Computed values

HSE06 run on Cs₂Pb₂ClF₅ in P4mm finished: computed energy band gap = 4.36 eV
GW (G0W0 from r2SCAN) run on Na₃H(OH)₂ in Cm finished: computed energy band gap = 6.76 eV
GW (G0W0 from r2SCAN) run on Li₃TiS₃I in Pm finished: computed energy band gap = 2.21 eV
G0W0 with spin-orbit coupling run on RbTl₃(TeO₃)₂ in P6₃/m finished: computed energy band gap = 3.64 eV
HSE06 run on La₂SiO₄Se in Pbcm finished: computed energy band gap = 3.75 eV
HSE06 run on Na2PdCl6 in R-3 finished: computed energy band gap = 2.51 eV
HSE06 run on Ba₂OBr₂ in P3̄m1 finished: computed energy band gap = 4.25 eV
r2SCAN run on Li₂IrSi₃ in P6₃/mmc finished: computed energy band gap = 0.00 eV; vs measured: Li2IrSi3 (phase not stated): band gap 0 eV (a metal, no gap)
HSE06 run on TlBa2PaO6 in C2/m finished: computed energy band gap = 3.92 eV
r2SCAN run on Cs₂HF in Fm3̄m finished: computed energy band gap = 4.25 eV
r2SCAN run on CaTaN₂ in P4/nmm finished: computed energy band gap = 0.00 eV
HSE06 run on ordered Ga₀.₅Al₀.₅Cl₂ in Pnna finished: computed energy band gap = 5.31 eV
r2SCAN run on MgCdGeSe4 in I-4 finished: computed energy band gap = 1.77 eV
r2SCAN+U run on Gd₂CuCoO₆ in R3̄ finished: computed energy band gap = 1.00 eV
DD-r2SCANH with spin-orbit coupling run on Cs2AgBiCl6 in P-3m1 finished: computed energy band gap = 4.77 eV; vs measured: Cs2AgBiCl6 (Fm-3m): optical gap 2.5 eV (from a Tauc plot for an indirect gap, at an unstated temperature, by diffuse reflectance, on a single crystal)
r2SCAN+rVV10 run on ThZr₃ in Pm3̄m finished: computed energy band gap = 0.00 eV
HSE06 run on BaBr₂Cl in C2/m finished: computed energy band gap = 3.19 eV
HSE06 run on BeGaBO₄ in I4̄ finished: computed energy band gap = 6.42 eV
r2SCAN run on Zn₂SiO₄ in I4̄2d finished: computed energy band gap = 3.40 eV; vs measured: Zn2SiO4 (willemite, R-3): band gap 5.4 eV
HSE06 run on Rb₂Cr₂O₇ in C2/c finished: computed energy band gap = 4.30 eV
HSE06 run on TlPt₂S₃ in P3̄m1 finished: computed energy band gap = 1.76 eV
HSE06 run on BaGa2Te4 in I422 finished: computed energy band gap = 1.13 eV
HSE06 run on RbAuO₂ in Cmcm finished: computed energy band gap = 3.36 eV
r2SCAN run on MgWO₄ in C2/m finished: computed energy band gap = 3.13 eV; vs measured: MgWO4 (wolframite, P2/c): band gap 4.06 eV (direct, optical absorption)